DFT results

| Crystal | Symmetry | System | experiment | Functional | Result |
|---|---|---|---|---|---|
| CsRu₂S₂ | I4/mmm | - | - | r2SCAN | volume 21.6 Å³ per atom |
| YZr₄N₄ | I4/m | - | - | r2SCAN+rVV10 | elongation of the equilibrium shape 1.05; flatness of the equilibrium shape 1; share of the equilibrium shape on its main form of face 53 %; mean surface energy of the equilibrium shape 1.808 J/m²; formation energy of a 5 nm particle -1.584 eV per atom; sphericity of the equilibrium shape 0.85 |
| D022 NbAl3 | I4/mmm | (101) surface | - | r2SCAN | work function 4.45 eV |
| AgAl3As2Te2 | P-4m2 | - | - | the study of doping limits (r2SCAN+rVV10, against HSE06's band edges) | n-type doping limit below the conduction-band bottom 1.03 eV; p-type doping limit above the valence-band top -0.26 eV |
| Cu₂BeGeTe₄ | I4̄2m | - | - | r2SCAN | computed band gap 0.00 eV |
| InAsO₄ | Pbcn | - | - | r2SCAN | volume 11.0 Å³ per atom |
| Ge2Te3 | R-3m | - | - | r2SCAN+rVV10 | computed band gap 0.00 eV |
| Bi₆WO₁₂ | R3̄ | - | - | HSE06 | computed band gap 3.34 eV |
| HfIn(100) surface | P4/mmm | - | - | r2SCAN | surface energy 1.54 J/m² |
| YCu₆In₆ | Immm | - | - | r2SCAN | shear modulus 54 GPa; Young's modulus 138 GPa |
| SrSnO₃ | R3̄ | neutral tin vacancy defect, Sn-rich conditions | - | r2SCAN | formation energy 10.49 eV |
| Ti₂NbC₂(0001) surface | R3̄m | - | - | r2SCAN | surface energy 1.71 J/m² |
| ZnAlON | Pmn2₁ | - | - | HSE06 | computed band gap 3.64 eV |
| U₂ScNi₉ | R3m | - | - | r2SCAN | root-mean-square Fermi velocity 1.42 10⁵ m/s; plasma frequency along a 1.62 eV; plasma frequency along b 1.62 eV; plasma frequency along c 2.18 eV |
| Al16SnSi7Se8 | I-4 | - | - | r2SCANh | magnetic moment 0.00 μB per atom |
| TlMnZrF7 | Cmcm | - | TlMnZrF7 (P21/m): volume 15.17 Å³/atom (293 K, diffraction) | r2SCAN+U | volume 15.2 Å³ per atom |